Calculated properties

- trigonal Zn3Be3S4Te2 (space group #156), biaxial ε_∥ = +1.5%, (0001) plane: DFT (r2SCAN) calculated band gap 1.84 eV
- tetragonal Ga5IrU (space group #123), under uniaxial strain of +1.5% in the [100] direction, other dimensions fixed: DFT (LDA) calculated band gap 0.00 eV
- rhombohedral YLaSbAs (space group #160): optB88-vdW calculated band gap 0.00 eV
- Ag5Al2 (space group I4/mmm), at 2.5 GPa: OFR2 calculated band gap 0.00 eV
- hexagonal InMgB4 (space group #191): hybrid DFT (HSE06) calculated band gap 0.00 eV
- NbV4Ni (space group F-43m): HISS calculated band gap 0.00 eV
- orthorhombic Cu2Cr4CN (space group #25), -0.75% [001] uniaxial strain: PBEsol+DMFT calculated band gap 0.00 eV
- tetragonal silver aluminum telluride (space group #122), P = 3 GPa: hybrid DFT (HSE06) calculated band gap 2.31 eV; vs experiment: AgAlTe2 (chalcopyrite, I-42d) at ambient pressure: band gap = 2.2 eV
- cubic V4SiSe8 (space group #216): MS-B86bl calculated band gap 0.00 eV
- trigonal TaMo2VSe8 (space group #156): hybrid DFT (HSE06) calculated band gap 0.00 eV
- orthorhombic Cr2VTiN4 (space group #47), P = 6 GPa: DFT (LDA) calculated band gap 0.00 eV
- hexagonal CdKCO3F (space group #187): DFT-PBEsol calculated band gap 1.87 eV; vs experiment: optical gap = 5.11 eV (powder, diffuse reflectance)
- Mg2Ge3ZnS6 (space group P2/m): r2SCAN+D3(BJ) calculated band gap 0.00 eV
- MoAsP (space group Pca21), -1% biaxial strain in the (001) plane: hybrid DFT (HSE06) calculated band gap 0.00 eV
- hexagonal ZrRbBr3 (space group #194): M06-SX calculated band gap 0.00 eV
- Sn3PbO8 (space group Pm), -2% biaxial strain in the (001) plane: DFT (r2SCAN) calculated band gap 0.97 eV
- bcc SF6 (space group Im-3m), at 6 GPa: HSE06+D3 calculated band gap 9.53 eV
- trigonal Bi2LaHg2Ag (space group #164): HSE12s calculated band gap 0.00 eV
- trigonal ZrNb2SeTe5 (space group #156), biaxial ε_∥ = -2.4%, (0001) plane: MGGAC calculated band gap 0.00 eV
- tetragonal SnNiPt2 (space group #123): hybrid DFT (HSE06) calculated band gap 0.00 eV
- ScRh2PtB (space group P4/mmm): DFT (r2SCAN) calculated band gap 0.00 eV
- Ta2Nb7 (space group C2/m), at 6 GPa: hybrid DFT (HSE06) calculated band gap 0.00 eV
- C22H12N2O2S (space group P-1), at 3 GPa: DSH calculated band gap 1.95 eV
- trigonal CNb2 (space group #164): DFT-PBEsol calculated band gap 0.00 eV; vs experiment: NbC0.5 (alloy, orthorhombic): band gap = 0 eV (a metal, no gap)
- orthorhombic silver tricyanomethanide (space group #46), P = 4 GPa: rev-vdW-DF2 calculated band gap 3.17 eV
- orthorhombic Fe3Ba2O5 (space group #71): DFT-PBEsol calculated band gap 0.00 eV
- orthorhombic NbRb3Se2Te2 (space group #42): HISS calculated band gap 2.42 eV
- NbW2MoS8 (space group P3m1), +2.4% uniaxial strain along [1-100]: HSE12 calculated band gap 0.00 eV
- InAl4P4As (space group R3m): HSE12 calculated band gap 2.15 eV
- ilmenite zinc metastannate, -1% [0001] uniaxial strain: GLLB-SC calculated band gap 3.44 eV; vs experiment: unstrained ZnSnO3 (R-3): optical gap = 3.7 eV (at an unstated temperature, by optical absorption)
- antimony sulfide, 2D sheet, uniaxial strain of +1.6% parallel to the shortest primitive vector: HSE06@PBE calculated band gap 1.89 eV
- cubic BiAgSr2 (space group #221): hybrid DFT (HSE06) calculated band gap 0.00 eV